Computed values

ordered W0.5Mo0.5O3 [P4cc, #103], -1.5% axial strain in the [001] direction / DFT (PBEsol) (remark: doubtful) / mean electron mass: 0.24 electron masses
In5P3As2 [Cm], -1.5% uniaxial strain along [001] / DFT (r2SCAN) / volume: 26.6 Å³ per atom
Pt3NiGe2Si2 [Pm] / DFT (PBEsol) / density of states within about 0.2 eV of the Fermi level: 0.273 states/eV per atom
α-chromium, external pressure of 3 GPa / CHGNet 0.3.0 (machine-learned potential) / volume: 11.5 Å³ per atom [measured: Cr (Im-3m) at ambient pressure: volume = 11.99 Å³/atom (diffraction)]
GaLuO3 [R32] / DFT (PBE) / lattice constant a: 5.390 Å / lattice constant c: 14.42 Å / density: 8.036 g/cm³ / mean distance to the nearest neighbour: 2.079 Å [measured: GaLuO3 (phase not stated): density = 8.8 g/cm³]
CaPbTi2O6 [Pmm2, #25] / DFT (PBE) (remark: without LO-TO splitting) / top optical phonon: 757 cm⁻¹
AuBr [P42/ncm], +2% uniaxial strain along [100], other dimensions held / PBE+D3(BJ) (remark: without LO-TO splitting) / top optical phonon: 239 cm⁻¹
Ge2Si [Imm2, #44], external pressure of 8 GPa / DFT (r2SCAN) / lowest optical phonon at the zone centre (negative if imaginary): 85.28 cm⁻¹
WMo2TaSe8 [P-6m2, #187] / DFT (PBEsol) (remark: doubtful: it includes the strain energy of another functional's geometry) / energy of formation: -0.70 eV per atom
CsRbZrF6 [P-3m1], +0.75% uniaxial strain along [1-100] / DFT (PBE) (remark: doubtful) / mean electron mass: 3.71 electron masses
La3Mo2N3O4 [I-4m2, #119] / DFT (PBEsol) / energy of formation: -2.13 eV per atom
SrSnBr4 [P4/nmm, #129] / optB88-vdW / hole mass (harmonic mean over directions): 0.991 m_e
In3AlP2As2 [Cm], +2% biaxial strain in the (001) plane, other dimensions held / HSE06@PBE / calculated smallest direct gap: 1.032 eV
CeRh2As2 [P4/nmm] / DFT (PBE) / volume: 18.3 Å³ per atom
ordered Ga0.5Al0.5Te, 2D sheet, biaxially strained in plane by -1.6% / DFT (PBE) / calculated band gap: 1.75 eV
ZrTi [Pm-3m], at 5 GPa / DFT-LDA / density of states within about 0.2 eV of the Fermi level: 1.975 states/eV per atom / mean Fermi velocity: 3.302 10⁵ m/s
Fe7Ni [Im-3m, #229], (111)-plane biaxial strain: -0.8% / DFT (PBE) / density of states within about 0.2 eV of the Fermi level: 0.999 states/eV per atom / spin polarisation near the Fermi level: -19.29 % / largest spin moment on one atom: 2.544 μB / energy relative to the unstrained cell: 1.710 meV/atom / mean in-plane stress, positive in tension: -2.747 GPa
ordered Zr0.2Ti0.8N [I4/m, #87] / revPBE / density of states within about 0.2 eV of the Fermi level: 0.424 states/eV per atom
Cd2ZnTe3 [Imm2, #44] / HSE06@PBE / calculated smallest direct gap: 1.626 eV
TaMoN [P4/nmm, #129], (110)-plane biaxial strain: -2.25% / MACE-MPA-0 (machine-learned potential) / energy relative to the unstrained cell: 20.77 meV/atom / mean in-plane stress, positive in tension: -12.84 GPa
HfPtS2Te2 [Pm, #6], (001)-plane biaxial strain: +1% / rev-vdW-DF2 / lattice constant a: 6.251 Å / lattice constant b: 3.798 Å / lattice constant c: 6.126 Å / density: 7.912 g/cm³ / mean distance to the nearest neighbour: 2.556 Å / shortest distance from S to its first shell of neighbours: 2.485 Å
YSc3Al3N7 [R3m, #160] / PET-OMAD-S (machine-learned potential) / lowest optical phonon at the zone centre (negative if imaginary): 81.46 cm⁻¹
TaReSe4 [P-6m2, #187], external pressure of 1.5 GPa / DFT (PBE) / calculated band gap: 0.00 eV
Pt3PdGe2Si2 [Pm, #6], -0.8% axial strain in the [001] direction / DFT (PBEsol) / calculated band gap: 0.00 eV